DFT results

formula; space group; case; method; remark; result; lab value
CoIr3; No. 139; at the lattice parameters of CoPt3; DFT-PBEsol; doubtful; "magnetocrystalline anisotropy energy (positive for an easy axis) -0.738 meV/atom; Ku -8.416 MJ/m³"; -
wurtzite CdS; P63mc; -; DFT (LDA); -; "modulus of rigidity (Hill average) 17.21 GPa; Young's modulus E in the Hill approximation 48.00 GPa; single-crystal elastic constant C11 99.38 GPa; single-crystal elastic constant C12 67.96 GPa; single-crystal elastic constant C13 58.65 GPa"; shear modulus = 15 GPa, Young's modulus = 41 GPa (polycrystal, 298 K), C11 = 86.5 GPa (greenockite, single crystal, 298 K), C12 = 54 GPa (greenockite, single crystal, 298 K), C13 = 51 GPa
SiCoGe; No. 62; uniaxial strain ε = -2% along [010]; DFT-r2SCAN; -; volume per atom 13.9 Å3/atom; -
KZnSbBr2Cl4; C2; -; DFT-PBEsol; -; "orientationally averaged effective hole mass (harmonic average) 2.744 mₑ; modulus of rigidity (Hill average) 5.35 GPa; Young's modulus E in the Hill approximation 14.42 GPa; Poisson's ratio (Voigt–Reuss–Hill average) 0.347; polycrystalline longitudinal sound velocity 2.665 km/s"; -
Pb3O2Br2; No. 12; -; DFT-PBEsol; -; volume per atom 25.1 Å3/atom; Pb3O2Br2 (Pnma): volume = 25.20 Å³/atom (diffraction)
YAsSb; No. 129; -; PBEsol+D3(BJ); doubtful: it includes the strain energy of another functional's geometry; formation energy -0.87 eV/atom; -
K2LiMnH6; No. 164; -; DFT (LDA); without LO-TO splitting; highest optical phonon frequency at Γ 1636 cm-1; -
Cs2SiS3; No. 12; uniaxial strain ε = +3% along [100]; DFT-PBEsol; -; volume per atom 33.0 Å3/atom; -
Cd5Hg2STe6; No. 8; -; DFT (LDA); doubtful: the gap is so narrow that the bands may be crossed or inverted; calculated bandgap 0.06 eV; -
Ca2Pd2InSn3; No. 8; -; DFT-r2SCAN; -; D(E) averaged from about 0.2 eV below to about 0.2 eV above EF 0.357 states/eV per atom; -
Xe (xenon); No. 69; -; r2SCAN+D3(BJ); -; volume per atom 67.9 Å3/atom; -
Nb3MoN2; No. 156; -; DFT-PBEsol; -; volume per atom 13.1 Å3/atom; -
beta-PbO; Pbcm; at 3 GPa; DFT-HSE06; -; calculated direct band gap 2.949 eV; PbO (P4/nmm) at ambient pressure: smallest direct gap = 2.84 eV (300 K, optical absorption)
Zr3IrCo2; No. 164; -; DFT-r2SCAN; "not the ground state; doubtful"; net magnetic moment μ 0.46 μB/atom; -
Cr2Ni2C; No. 166; -; DFT-r2SCAN; -; formation energy 0.23 eV/atom; -
Mg6SnO8; Fm-3m; +1.5% biaxial strain in the (001) plane, other dimensions held; LAK; doubtful; orientationally averaged effective hole mass (harmonic average) 1.624 mₑ; -
Nb5CrMn4; No. 123; -; PET-OMat-S (machine-learned potential); -; volume per atom 14.6 Å3/atom; -
Zn5CdSiO8; Immm; -; DFT-HSE06; -; calculated bandgap 2.43 eV; -
Pt2Ni3CuAl6; Amm2; -; DFT-PBEsol; -; formation energy -0.68 eV/atom; -
CH3Cl3Sn; No. 62; +1.2% shear, axes [001] and [010]; PET-MAD-S 1.6+D3(BJ) (machine-learned potential); -; "E_strain 0.013 meV/atom; tangential stress 0.038 GPa"; -
Mn3Cu2Cd3; Immm; -; DFT-r2SCAN; -; volume per atom 16.4 Å3/atom; -
stannite Cu2HgSnSe4; No. 121; under biaxial strain of +2% in the (001) plane; DFT-HSE06; -; calculated bandgap 0.21 eV; unstrained Cu2HgSnSe4 (tetragonal, I-42m): band gap = 0.17 eV
HfZrTi2Nb4Ge4; No. 38; under uniaxial strain of +2% in the [100] direction, other dimensions fixed; DFT-PBEsol; -; "D(E) averaged from about 0.4 eV below to about 0.4 eV above EF 0.571 states/eV per atom; E_strain 6.079 meV/atom; axial stress under uniaxial loading (tensile positive) 5.838 GPa"; -
HgCdSeTe; No. 115; -; DFT-PBEsol; -; "single-crystal elastic constant C44 20.24 GPa; Poisson's ratio (Voigt–Reuss–Hill average) 0.362; polycrystalline longitudinal sound velocity 3.079 km/s; transverse acoustic velocity vT in polycrystalline form 1.430 km/s; elastic-constant Debye temperature TD 151.9 K"; -